- naquite (iron monosilicide), P = 12 GPa: GGA-PBEsol (remark: without LO-TO splitting) top optical phonon 515 cm-1; vs measured: FeSi (cubic, P213) at ambient pressure: highest zone-centre phonon 466 cm⁻¹ (single crystal, 20 K, infrared reflectivity with Kramers-Kronig analysis)
- beta-nickel monoaluminide, P = 5 GPa: GGA-PBEsol elastic constant C44 141.3 GPa, Poisson's ratio (Hill average) 0.310, longitudinal speed of sound in a polycrystal 7.046 km/s, transverse speed of sound in a polycrystal 3.698 km/s, elastic Debye temperature 547.1 K; vs measured: NiAl (B2, Pm-3m) at ambient pressure: C44 112 GPa (single crystal, 298 K); NiAl (Pm-3m) at ambient pressure: Poisson's ratio 0.313 (298 K)
- Ag2In3 (P-3m1, No. 164): MACE-MPA-0 (machine-learned potential) bulk modulus 46 GPa
- Mo2SiP (P-6m2, No. 187): GGA-PBEsol (remark: without LO-TO splitting) top optical phonon 451 cm-1